DFT results

According to DFT (PBEsol), CoSnCl6 [R-3] has a K0 of 30 GPa. According to r2SCAN0, HgYOSe [C2] has a theoretical band-gap energy of 3.00 eV. According to HISS, La3Y3InGa2Ge3 [C2] (+3% biaxial strain in the (001) plane, other dimensions held) has a density of states N(E) averaged over approximately EF ± 0.4 eV of 0.563 states/eV per atom, an E_strain of 23.43 meV/atom and an average of the two in-plane principal stresses (tension taken as positive) of 4.412 GPa. At the DFT (r2SCAN) level, LaTa2Ru3 [P4/mmm] shows a ρ0 × λ (∥ c) of 13.28 10⁻¹⁶ Ω m². At the DFT (r2SCAN) level, LaYIn2Sc4Te4 [I4mm] shows a ΔHf of -0.76 eV per atom. According to AFQMC, AgGaGeO4 [I-4] has a cohesive energy of 4.548 eV per atom. According to TM, HfScCu [I4mm] (remark: doubtful: it includes the strain energy of another functional's geometry) has a ΔHf of -0.05 eV per atom. According to DFT (PBEsol), B2Al4P5As [P3m1] (remark: without LO-TO splitting) has a highest-frequency Γ mode without LO–TO splitting of 706 cm^-1. At the HSEsol level, Ti3Zn2Sn [P4/mmm] shows a theoretical band-gap energy of 0.00 eV. According to hybrid DFT (HSE06), In2Al4P3As3 [P3m1] (-1% biaxial strain in the (0001) plane) has an a of 4.001 Å, a c-axis length of 19.96 Å, a mass density of 3.933 g cm⁻³, an average nearest-neighbour interatomic distance of 2.428 Å, a shortest center-to-vertex distance in the Al coordination polyhedron of 2.356 Å and a distance from Al to its farthest first-shell neighbor of 2.458 Å. According to DFT (PBEsol), NbNi [P4/mmm] has a ΘD (elastic) of 346.2 K. According to hybrid DFT (HSE06), Sr3CaH8 [I4/mmm] has a ΔHf of -0.57 eV per atom. According to MACE-MPA-0 (machine-learned potential), CdSbP [C2] (+1.5% uniaxial strain along [100], other dimensions held) has a lowest zone-centre optic mode frequency (negative when imaginary) of 37.63 cm^-1. At the SevenNet-0+D3(BJ) (machine-learned potential) level, KLiMg3O4 [Cm] shows a lowest zone-centre optic mode frequency (negative when imaginary) of 102.3 cm^-1. According to DFT (r2SCAN), CdSnS2 [R-3m] has a ΔHf of -0.57 eV per atom. At the rVV10 level, InAl3Te4 [P6_3mc] shows an atomic volume of 33.2 Å^3/atom. At the hybrid DFT (HSE06) level, Cd5ZnS4Se2 [P3m1] shows a theoretical band-gap energy of 1.68 eV. At the EAM (force field) level, MoAu2Cu [P4/mmm] shows an atomic volume of 16.0 Å^3/atom. Experimentally, Ba2Ge (Pnma) has a volume of 38.42 Å³/atom (diffraction). At the DFT (r2SCAN) level, Ba2Ge [Fm-3m] shows an atomic volume of 42.9 Å^3/atom. Measurements on CuScSe2 (trigonal, P-3) find a density of 5.39 g/cm³ (X-ray). According to DFT (r2SCAN), CuScSe2 [P3m1] has a mass density of 4.478 g cm⁻³, an average nearest-neighbour interatomic distance of 2.506 Å, an a of 4.193 Å, a c-axis length of 6.490 Å and a mean distance d_avg of the 4 nearest atoms from the Sc site of 2.545 Å. According to DFT (PBEsol), AuGeSiP3 [Cm] has a ΔHf of -0.10 eV per atom. At the LC-ωPBE level, ZrTi2Ni3Si3 [P3m1] (-1.5% biaxial strain in the (0001) plane) shows a theoretical Eg (direct) of 5.716 eV. At the PET-MAD-S 1.6 (machine-learned potential) level, A-type Y2O3 [P-3m1] (+2.4% biaxial strain in the (0001) plane) shows an E_strain of 13.49 meV/atom and an average of the two in-plane principal stresses (tension taken as positive) of 6.450 GPa. At the hybrid DFT (HSE06) level, NiZrO3 [R-3] (+0.5% biaxial strain in the (10-10) plane) shows a lowest zone-centre optic mode frequency (negative when imaginary) of 166.4 cm^-1. According to GFN1-xTB (tight binding), GeSiC2 [P-6m2] (+1.5% uniaxial strain along [1-100], other dimensions held) (remark: doubtful: it relaxed to a cell whose proportions differ from the given one's by over 8%) has a theoretical band-gap energy of 1.97 eV. According to rVV10, GeSSe [P-3m1] has an atomic volume of 22.1 Å^3/atom. At the SevenNet-l3i5 (machine-learned potential) level, Lu3AuO6 [P-1] shows a lowest zone-centre optic mode frequency (negative when imaginary) of 84.69 cm^-1. According to DFT (PBEsol), BaZnAuGa2 [Imm2] has an atomic volume of 21.7 Å^3/atom. At the DFT (PBEsol) level, Cu6MgAl [Fm-3m] shows a theoretical band-gap energy of 0.00 eV. At the revM11 level, CsRbLa2O4 [P-6m2] (+1.5% biaxial strain in the (0001) plane) shows a theoretical Eg (direct) of 9.680 eV. According to MACE-MPA-0 (machine-learned potential), Ti2RuAl [Immm] has a K0 of 157 GPa. At the DFT (PBEsol) level, Ba3La4O9 [R32] shows an atomic volume of 19.2 Å^3/atom.